Calculations on Ru5V2W [Fmm2] with DFT (LDA) yield a calculated bandgap energy of 0.00 eV.

Calculations on AgCu5Si [P4/mmm] with r²SCAN+SOC yield a calculated bandgap energy of 0.00 eV.

Calculations on Pd7Sr [Fm-3m] (in the CaPd7 lattice) with HSE12 yield a calculated bandgap energy of 0.00 eV.

Calculations on Ag2AlGaS2Te2 [P1] with GW (G0W0 from r²SCAN) yield a calculated bandgap energy of 2.10 eV.

With DFT (PBEsol), we obtain for HfTi5Mo2Ga4 [C2/m] (+1.6% biaxial strain in the (001) plane) a calculated bandgap energy of 0.00 eV.

With DSH, we obtain for AlBN2 [Cm] (biaxially strained by -1.5% in the (001) plane) a calculated bandgap energy of 4.88 eV.

With evGW0@r²SCAN, we obtain for K2PbSSe [P21/m] a calculated bandgap energy of 2.33 eV.

Calculations on Al3As2Sb [Cmc21] with HSE03 yield a calculated bandgap energy of 1.71 eV.

With rev-vdW-DF2, we obtain for SSeZr3 [Cmcm] a calculated bandgap energy of 0.00 eV.

With hybrid DFT (HSE06), we obtain for Al4CdN4Te [R3m] a calculated bandgap energy of 0.00 eV.

With WC, we obtain for AgGa2Ge [P4/mmm] a calculated bandgap energy of 0.00 eV.

Calculations on Cd4SSeTe2 [I-42m] with hybrid DFT (HSE06) yield a calculated bandgap energy of 1.34 eV.

Calculations on Hf2Mo2V [R-3m] with HISS yield a calculated bandgap energy of 0.00 eV.

Calculations on TaPt6Sn [P4/mmm] with HISS yield a calculated bandgap energy of 0.00 eV.

Calculations on Ti2Ru3AgAl2 [P4/mmm] with hybrid DFT (HSE06) yield a calculated bandgap energy of 0.00 eV.

Calculations on CaZrGeO5 [P-1] with hybrid DFT (HSE06) yield a calculated bandgap energy of 5.70 eV.

With hybrid DFT (HSE06), we obtain for Br2Cl4Fr2LiSc [I4/mmm] a calculated bandgap energy of 4.87 eV.

Calculations on CaO6PbSrZr [R3] (uniaxially strained by +0.8% along [1-100]) with hybrid DFT (HSE06) yield a calculated bandgap energy of 3.88 eV.

Calculations on BiLi2Rb [R3m] (in the RbLi2Sb lattice) with DFT (LDA) yield a calculated bandgap energy of 0.00 eV.

With HISS, we obtain for GeLaZn [Imma] a calculated bandgap energy of 0.00 eV.

With HSE12, we obtain for NPdSr2Zn [P4/mmm] a calculated bandgap energy of 0.00 eV.

With SOGGA, we obtain for CdHgS4Zn2 [P-42m] a calculated bandgap energy of 0.93 eV.

Calculations on CaGeO3 perovskite [Pnma] (ε_biax = -2.25% in the (100) plane, all other strains zero) with GW (G0W0 from HSE06) yield a calculated bandgap energy of 5.67 eV.

Calculations on CuTiZr4 [P4/mmm] with hybrid DFT (HSE06) yield a calculated bandgap energy of 0.00 eV.

Calculations on CrCu2S4 [P-42m] with N12-SX yield a calculated bandgap energy of 1.20 eV.

Calculations on Cd3PbTe4 [Cm] with r²SCANh yield a calculated bandgap energy of 1.58 eV.

With WC, we obtain for InSc2Zn [Fm-3m] (in the Sc2ZnAl lattice) a calculated bandgap energy of 0.00 eV.

In the lab, unstrained GaLaO3 (Pnma) shows a band gap of 4.4 eV. Calculations on orthorhombic GaLaO3 [Pnma] (shear strain of +1.2% between the [100] and [010] directions) with hybrid DFT (HSE06) yield a calculated bandgap energy of 5.49 eV.

With DFT (PBEsol), we obtain for CGeTaZr [P-6m2] a calculated bandgap energy of 0.00 eV.

With hybrid DFT (HSE06), we obtain for Na2NiZnO4 [P2/m] (+2.4% uniaxial strain along [100], other dimensions held) (remark: doubtful) a calculated bandgap energy of 1.14 eV.

With hybrid DFT (HSE06), we obtain for InTeZr [P4/nmm] a calculated bandgap energy of 0.00 eV.

With hybrid DFT (HSE06), we obtain for BaPdAlIn [R3m] a calculated bandgap energy of 0.00 eV.